First-principles data

We ran HSE12 on tetragonal CoNiAl₂ (P4/mmm, #123) and found that its N(E) within ~0.2 eV of EF is 0.194 states/eV per atom and its mean Fermi speed is 9.425 10⁵ m/s.

We ran LDA on cubic BaSnF₆ (Fm3̄m, #225) (+1.6% biaxial strain in the (111) plane) and found that its CBM effective mass is 0.72 m_e.

We ran PET-OMat-S (machine-learned potential) on tetragonal PdHgIn₄ (P4/mmm, #123) and found that its Voigt–Reuss–Hill shear modulus is 13.12 GPa, its Young's modulus (Voigt–Reuss–Hill average) is 35.74 GPa, its single-crystal elastic constant C11 is 63.53 GPa, its single-crystal elastic constant C12 is 34.66 GPa, its single-crystal elastic constant C13 is 34.49 GPa and its single-crystal elastic constant C33 is 55.59 GPa.

When Ca2ScRuO6 (C2/m) is calculated with HSE06, the formation energy is -2.62 eV/atom.

We ran HSE06+D3 on triclinic C₁₁H₂₄Cl₆Ga₂Te₂ (P1̄, #2) and found that its a-axis length is 6.563 angstrom, its b-axis lattice constant is 12.85 angstrom, its c-axis length is 14.39 angstrom, its calculated density is 2.110 g/cm3 and its mean nearest-neighbor separation is 1.349 angstrom. As measured, it has a = 6.435, b = 13.119, c = 14.261 Å (100 K, X-ray diffraction, on the paper's own axes).

We ran rev-vdW-DF2 on tetragonal B₅H₉ (I4mm, #107) (remark: doubtful) and found that its cell volume per atom is 9.0 Å^3/atom. In experiments on it, the volume is 9.85 Å³/atom (diffraction).

When IrCu4 (Immm) is calculated with SevenNet-l3i5 (machine-learned potential) (remark: without LO-TO splitting), the highest Γ-point phonon frequency is 229 cm-1.

When orthorhombic Nb₂WCo₄Pt (Pmmm, #47) is calculated with PBEsol, the calculated band gap is 0.00 eV.

When tetragonal Hf₃Cr₂C₂N₃ (I4mm, #107) is calculated with PET-OMat-S (machine-learned potential) (remark: without LO-TO splitting), the highest Γ-point phonon frequency is 714 cm-1.

We ran r2SCAN on tetragonal Sr₂Au₃AlPb₄ (P4̄m2, #115) and found that its cell volume per atom is 27.1 Å^3/atom.

We ran r2SCAN on monoclinic CoPt₅ (C2/m, #12) (at 16 GPa) and found that its speed of sound (longitudinal, polycrystalline) is 4.798 km s⁻¹, its speed of sound (shear waves, polycrystal) is 2.254 km s⁻¹ and its Debye temperature ΘD from the average sound velocity is 313.6 K.

When fcc Fe (Fm3̄m, #225) (-1% uniaxial strain along [110]) is calculated with r2SCAN+SOC, the N(E) within ~0.2 eV of EF is 0.799 states/eV per atom, the maximum spin magnetic moment on a single atom is 2.843 μB and the magnitude of the largest atomic orbital magnetic moment is 0.039 μB. In the lab, unstrained Fe (γ, Fm-3m) shows an ordered moment of 0.7 μB (for Fe, neutron diffraction).

We ran PBEsol on Ta2TiNb12 (I4/m) and found that its cell volume per atom is 17.4 Å^3/atom.

We ran r2SCAN on orthorhombic TiTa₂Ge₆ (C222, #21) (+0.8% uniaxial strain along [001]) and found that its longest Ge bond length in the first coordination shell is 2.903 angstrom and its average transverse strain is -0.157 %.

We ran HSE06 on Ta4Ti3 (P6/mmm) (remark: doubtful: the cell is unstable against strain in DFT) and found that its single-crystal elastic constant C11 is 251.2 GPa, its single-crystal elastic constant C12 is 109.0 GPa, its single-crystal elastic constant C13 is 117.0 GPa, its single-crystal elastic constant C33 is 334.4 GPa and its single-crystal elastic constant C44 is -143.7 GPa.

We ran SevenNet-l3i5 (machine-learned potential) on Ca2Pb4Se3S3 (P2/m) and found that its Voigt–Reuss–Hill shear modulus is 25.05 GPa, its Young's modulus (Voigt–Reuss–Hill average) is 64.35 GPa, its Poisson's ratio (Hill) is 0.284, its speed of sound (longitudinal, polycrystalline) is 3.650 km s⁻¹, its speed of sound (shear waves, polycrystal) is 2.003 km s⁻¹ and its Debye temperature ΘD from the average sound velocity is 220.2 K.

We ran SevenNet-l3i5 (machine-learned potential) on orthorhombic Ni₂RhAl₅ (Imm2, #44) and found that its Voigt–Reuss–Hill shear modulus is 29.94 GPa, its Young's modulus (Voigt–Reuss–Hill average) is 84.34 GPa, its Poisson's ratio (Hill) is 0.408, its speed of sound (longitudinal, polycrystalline) is 5.938 km s⁻¹, its speed of sound (shear waves, polycrystal) is 2.335 km s⁻¹ and its Debye temperature ΘD from the average sound velocity is 331.5 K.

When rhombohedral CoNi₄ (R3̄m, #166) (+2.4% uniaxial strain along [0001]) is calculated with PBEsol, the net magnetization is 0.83 μ_B/atom.

When cubic CaPtSn (P2₁3, #198) is calculated with PET-OMat-S (machine-learned potential), the bulk elastic modulus is 45 GPa.

We ran AM05 on tetragonal Ti₂Ru₂CoCuAl₂ (P4̄m2, #115) (P-4m2 order with 33% unlike pairs) (remark: doubtful: it includes the strain energy of another functional's geometry) and found that its total energy with respect to the P4̄m2 configuration with 100% unlike-atom pairs is -31.39 meV per atom.

When monoclinic In₅AlP₆ (Pm, #6) (+2.25% biaxial strain in the (010) plane, other dimensions held) is calculated with GLLB-SC, the calculated smallest direct gap is 1.405 eV.

When cubic Sc₆MgZnO₂ (Fm3̄m, #225) (-0.8% biaxial strain in the (110) plane) is calculated with r2SCAN+D3(BJ), the calculated band gap is 0.00 eV.

When LuFeSi (P-62m) is calculated with PBEsol, the formation energy is -0.57 eV/atom.

We ran optB88-vdW on C10H6Cl2N2S2 (P-1) and found that its CBM effective mass is 1.09 m_e.

When trigonal AlAgMo₂O₈ (P3̄m1, #164) (on the lattice of ScAgMo2O8) is calculated with r2SCAN (remark: doubtful), the hole effective mass mh* harmonically averaged over directions is 6.663 m_e.

We ran HSE06 on orthorhombic Pb₃SnSe₃Te (Amm2, #38) (remark: doubtful: it includes the strain energy of another functional's geometry) and found that its formation energy is -0.51 eV/atom.

We ran HSE06 on CdZn4S2Se3 (R3m) (-1.2% biaxial strain in the (0001) plane) and found that its calculated smallest direct gap is 2.357 eV, its strain energy is 2.918 meV per atom and its mean in-plane normal stress in the tension-positive convention is -1.519 GPa.

When MoO₃-II (+4.5% shear strain between [100] and [010]) is calculated with r2SCAN+rVV10 (remark: doubtful), the hole effective mass mh* harmonically averaged over directions is 1.756 m_e.

We ran PET-OMat-S (machine-learned potential) on cubic PtS (F4̄3m, #216) and found that its cell volume per atom is 19.8 Å^3/atom. Experiment gives PtS (P42/mmc) a volume of 18.36 Å³/atom (diffraction).

We ran MACE-MPA-0 (machine-learned potential) on orthorhombic InGaPAs (Pmn2₁, #31) and found that its cell volume per atom is 25.1 Å^3/atom.

We ran PBEsol on MgNbPt2 (P4/mmm) and found that its cell volume per atom is 15.6 Å^3/atom.

We ran sX-LDA on triclinic Na₄Al₄As₃P (P1, #1) (on the lattice of Na4In4As3P) and found that its calculated band gap is 0.30 eV.